Computed values

Cd2SSe in R3m by HSE06@PBE => theoretical E_g^dir 1.521 eV
MgZnAsCl in P3m1, P = 4.5 GPa by HSE06 => theoretical E_g^dir 0.592 eV
LiCSe2 in P2_1/c by LDA => theoretical E_g^dir 0.758 eV
rock salt lead(II) telluride in Fm-3m, -0.5% (110) biaxial strain by GLLB-SC => theoretical E_g^dir 1.510 eV; vs expt.: unstrained PbTe (rocksalt, Fm-3m): smallest direct gap 0.32 eV (300 K)
gamma-gallium(II) selenide in R3m, (0001) in-plane biaxial strain of +2%, no out-of-plane cell relaxation by HSE06@PBE => theoretical E_g^dir 1.232 eV; vs expt.: unstrained GaSe (R3m): band gap 2.0 eV
cubic BTO by r²SCAN => theoretical E_g^dir 2.283 eV; vs expt.: band gap 3.41 eV (thermal gap from high-temperature equilibrium conductivity (above 600 C), conductivity minimum vs PO2)
Ba2ZrTiO6 in Fm-3m, -0.8% (110) biaxial strain by HSE06 => theoretical E_g^dir 3.901 eV
Li2TaNbO6 in R-3 by revTPSS => theoretical E_g^dir 3.028 eV
Sr2TiSnO6 in P4/mmm, P = 8 GPa by PBE => theoretical E_g^dir 3.180 eV
platinum(IV) sulfide in P-3m1 by optB88-vdW (remark: doubtful: it relaxed to a cell whose proportions differ from the given one's by over 8%) => theoretical E_g^dir 0.917 eV
Te2As2S in C2/m, +2.4% biaxial strain in the (100) plane, other dimensions held by PBE0@PBE => theoretical E_g^dir 1.337 eV
3C-silicon carbide in F-43m by LDA => theoretical E_g^dir 4.514 eV; vs expt.: smallest direct gap 6.0 eV (cubic, 300 K)